Computed values

[WC] rutile-type zirconium(IV) oxide (P4₂/mnm) (remark: doubtful: it includes the strain energy of another functional's geometry): energy relative to the fluorite structure = 30.21 meV/atom
[PET-MAD-S 1.6 (machine-learned potential)] orthorhombic Ni₂MgP (Pnma), +1% strain along [001], no Poisson relaxation: energy relative to the unstrained cell = 0.620 meV/atom, uniaxial stress, positive in tension = 1.602 GPa
[PBEsol] Sc5Al2N7 (C2/m), -1.5% biaxial strain in the (001) plane: volume = 10.2 Å³/atom
[PBE] SiO2 (P6422), +2.4% uniaxial strain along [1-100]: volume = 14.1 Å³/atom [measured: unstrained SiO2 (P6222): volume 13.23 Å³/atom (diffraction)]
[PBE] trigonal ordered Cd₀.₂₅Hg₀.₂₅Zn₀.₅S (P3m1), ε_biax = -3% in the (0001) plane: electron effective mass = 0.10 m_e
[PBE+D3(BJ)] Ga2Al2As3Bi (Pm), -0.5% uniaxial strain along [100]: volume = 24.9 Å³/atom
[PBEsol] cubic ordered Cd₀.₅Zn₀.₅In₂O₄ (F-43m), ε_biax = +1% in the (110) plane: energy relative to the unstrained cell = 1.498 meV/atom, mean in-plane stress, positive in tension = 2.233 GPa
[PBE] zircon-type scandium(III) phosphate (I4₁/amd), ε_biax = +2% in the (001) plane: lattice constant a = 6.803 Å, lattice constant c = 5.767 Å, density = 3.482 g/cm³, mean distance to the nearest neighbour = 1.670 Å, shortest distance from Sc to its first shell of neighbours = 2.245 Å, longest distance from Sc to its first shell of neighbours = 2.247 Å [measured: unstrained ScPO4 (pretulite, I41/amd): density 3.71 g/cm³ (calculated from X-ray cell); unstrained ScPO4 (tetragonal, I41/amd): a = 6.578, c = 5.796 Å]
[PBE] orthorhombic NaNbO₃ (sodium metaniobate) (Amm2) (remark: doubtful: it includes the strain energy of another functional's geometry): formation energy = -2.56 eV/atom [measured: NaNbO3 (rhombic, Pbcm): formation enthalpy -1325 kJ/mol (298 K)]
[r2SCAN+D3(BJ)] Sn4S7Te (P3m1), -1.5% biaxial strain in the (0001) plane: lattice constant a = 3.649 Å, lattice constant c = 24.53 Å, density = 4.854 g/cm³, mean distance to the nearest neighbour = 2.592 Å, shortest distance from Te to its first shell of neighbours = 2.877 Å, longest distance from Te to its first shell of neighbours = 2.877 Å
[PBE] monoclinic Sn₂Cu₃Ni₂Co (Pm): calculated band gap = 0.00 eV
[PBEsol] MoNbSe₃Te, 2D form: density of states within about 0.2 eV of the Fermi level = 0.703 states/eV per atom
[PBE] cubic ordered Zn₀.₇₅Cd₀.₂₅F₂ (Pm-3m): static dielectric constant = 17.3
[PBEsol] tetragonal ordered In₀.₄Ga₀.₆As (I-4m2): lattice constant a = 4.119 Å, lattice constant c = 29.23 Å, density = 5.447 g/cm³, mean distance to the nearest neighbour = 2.499 Å, shortest distance from Ga to its first shell of neighbours = 2.470 Å, longest distance from Ga to its first shell of neighbours = 2.478 Å
[r2SCAN] hexagonal Cu₅Ca (P6/mmm), ε_biax = +0.5% in the (0001) plane: volume = 14.9 Å³/atom
[PBEsol] Cs2CdSnCl6 (P4/mmm): volume = 31.1 Å³/atom